{"formula": "TaVRu", "sg": "I4mm", "xc": "r²SCAN", "remark": "metallic, and in good metals electrons carry most of the heat", "K/μ": 2.31, "longitudinal speed of sound [km s⁻¹]": 5.54, "shear sound velocity [km s⁻¹]": 2.90, "vm [km s⁻¹]": 3.25, "Debye characteristic temperature [K]": 393, "κ_min [W/mK]": 1.0}
{"formula": "CuAl5Te8", "sg": "C2, #5", "xc": "r2SCAN+rVV10", "K/μ": 1.68, "longitudinal speed of sound [km s⁻¹]": 3.76, "shear sound velocity [km s⁻¹]": 2.17, "vm [km s⁻¹]": 2.41, "Debye characteristic temperature [K]": 230, "κ_min [W/mK]": 0.47}
{"formula": "C14H12CuN6NiO2", "sg": "C2/c, #15", "xc": "r2SCAN+rVV10", "K/μ": 2.42, "longitudinal speed of sound [km s⁻¹]": 4.79, "shear sound velocity [km s⁻¹]": 2.47, "vm [km s⁻¹]": 2.77, "Debye characteristic temperature [K]": 380, "κ_min [W/mK]": 1.2}
{"formula": "Sc2MnGeC", "sg": "P4/mmm, #123", "xc": "r²SCAN", "remark": "metallic, and in good metals electrons carry most of the heat", "K/μ": 1.29, "longitudinal speed of sound [km s⁻¹]": 6.82, "shear sound velocity [km s⁻¹]": 4.21, "vm [km s⁻¹]": 4.64, "Debye characteristic temperature [K]": 548, "κ_min [W/mK]": 1.3}
{"formula": "TlI", "sg": "Fm-3m", "xc": "r2SCAN+rVV10", "K/μ": 2.73, "longitudinal speed of sound [km s⁻¹]": 2.05, "shear sound velocity [km s⁻¹]": 1.02, "vm [km s⁻¹]": 1.14, "Debye characteristic temperature [K]": 98, "κ_min [W/mK]": 0.19, "lab value": "TlI (Cmcm): Debye temperature 103 K (polycrystal, calorimetric, specific heat at 1.7-20 K)"}
{"formula": "pharmacolite (CaHAsO4·2H2O)", "xc": "r2SCAN+rVV10", "K/μ": 2.65, "longitudinal speed of sound [km s⁻¹]": 5.22, "shear sound velocity [km s⁻¹]": 2.61, "vm [km s⁻¹]": 2.93, "Debye characteristic temperature [K]": 409, "κ_min [W/mK]": 1.3}
{"formula": "SrIr2GeAs", "sg": "I4mm", "xc": "r²SCAN", "remark": "metallic, and in good metals electrons carry most of the heat", "K/μ": 1.91, "longitudinal speed of sound [km s⁻¹]": 3.63, "shear sound velocity [km s⁻¹]": 2.02, "vm [km s⁻¹]": 2.25, "Debye characteristic temperature [K]": 247, "κ_min [W/mK]": 0.58}
{"formula": "CuAlGeS4", "sg": "I-4", "xc": "r²SCAN", "K/μ": 1.68, "longitudinal speed of sound [km s⁻¹]": 5.20, "shear sound velocity [km s⁻¹]": 3.00, "vm [km s⁻¹]": 3.33, "Debye characteristic temperature [K]": 362, "κ_min [W/mK]": 0.83}
{"formula": "Ba2NdNbO6", "sg": "Fm-3m, #225", "xc": "r²SCAN", "K/μ": 2.19, "longitudinal speed of sound [km s⁻¹]": 6.01, "shear sound velocity [km s⁻¹]": 3.20, "vm [km s⁻¹]": 3.58, "Debye characteristic temperature [K]": 422, "κ_min [W/mK]": 1.1}
{"formula": "La3Cu2Ga7", "sg": "R-3m, #166", "xc": "r²SCAN", "remark": "metallic, and in good metals electrons carry most of the heat", "K/μ": 1.65, "longitudinal speed of sound [km s⁻¹]": 4.48, "shear sound velocity [km s⁻¹]": 2.59, "vm [km s⁻¹]": 2.88, "Debye characteristic temperature [K]": 319, "κ_min [W/mK]": 0.74}
{"formula": "ScHfGa3", "sg": "Cmcm, #63", "xc": "r²SCAN", "remark": "metallic, and in good metals electrons carry most of the heat", "K/μ": 1.67, "longitudinal speed of sound [km s⁻¹]": 4.85, "shear sound velocity [km s⁻¹]": 2.80, "vm [km s⁻¹]": 3.10, "Debye characteristic temperature [K]": 354, "κ_min [W/mK]": 0.85}
{"formula": "CaLaPd5Ga2", "sg": "P4/mmm, #123", "xc": "r²SCAN", "remark": "metallic, and in good metals electrons carry most of the heat", "K/μ": 2.80, "longitudinal speed of sound [km s⁻¹]": 4.22, "shear sound velocity [km s⁻¹]": 2.07, "vm [km s⁻¹]": 2.33, "Debye characteristic temperature [K]": 261, "κ_min [W/mK]": 0.66}